Calculated properties

| formula | space group | functional | remark | computed band gap Eg [eV] | measured |
|---|---|---|---|---|---|
| lithium manganese iodide (Li₂MnI₄) | Cmmm | r2SCAN+rVV10 | - | 2.67 | - |
| intermetallic V₂Pt | Fm3̄m | DFT (PBE) | - | 0.00 | - |
| Hf₂N₂Te | P6₃/mmc | hybrid DFT (HSE06) | - | 0.00 | - |
| GdBi₂I₄Br | P2₁/m | hybrid DFT (HSE06) | - | 1.78 | - |
| SrAgO2 | P4/mmm | DFT (r2SCAN) | - | 0.00 | - |
| BaHo2PdO5 | P4/mbm | r2SCANh | 4f levels left out | 3.48 | - |
| Li₆BBiN₂ | P1 | DD-r2SCANH with spin-orbit coupling | - | 2.17 | - |
| Li3Lu2Cl9 | P1 | hybrid DFT (HSE06) | - | 6.36 | - |
| tantalum molybdenum oxide (Ta₂MoO₈) | Cm | hybrid DFT (HSE06) | - | 2.51 | - |
| mercury palladium sulfide (HgPdS₂) | C2/m | DD-r2SCANH with spin-orbit coupling | - | 1.51 | - |
| Mg₂PoTe | Pna2₁ | hybrid DFT (HSE06) | - | 2.58 | - |
| mercury nickel manganese selenide (HgNiMn₂Se₄) | Pmn2₁ | DFT (r2SCAN) | - | 0.00 | - |
| barium lanthanum thorium oxide (BaLa₂ThO₆) | P2₁/m | DFT (r2SCAN) | - | 2.99 | - |
| dysprosium orthoaluminate perovskite | - | hybrid DFT (HSE06) | 4f levels left out | 7.50 | - |
| NaIO₂F₂ | Cmcm | hybrid DFT (HSE06) | - | 6.01 | - |
| PdBrCl | P-1 | hybrid DFT (HSE06) | - | 1.99 | - |
| manganese diiodide | Fd3̄m | r2SCAN+U | - | 2.89 | MnI2 (P-3m1): band gap 4.4 eV (film, 1 layer, scanning tunnelling microscopy and spectroscopy) |
| RbKAuSb | Pmmn | hybrid DFT (HSE06) | - | 1.54 | - |
| CoAsS | Pmn21 | hybrid DFT (HSE06) | - | 0.82 | CoAsS (cobaltite, Pca21): band gap 0.6 eV (298 K) |
| silver gold selenide (AgAuSe) | Fddd | hybrid DFT (HSE06) | - | 0.26 | - |
| MgGa2S4 | P-3m1 | hybrid DFT (HSE06) | - | 2.30 | - |
| Rb₂PdI₂Br₄ | I4/mmm | hybrid DFT (HSE06) | - | 0.61 | - |
| cesium cobalt manganese oxide (Cs₂CoMnO₄) | I4̄ | DFT (r2SCAN) | - | 0.32 | - |
| intermetallic PaUPt₂ | F4̄3m | DFT (r2SCAN) | - | 0.00 | - |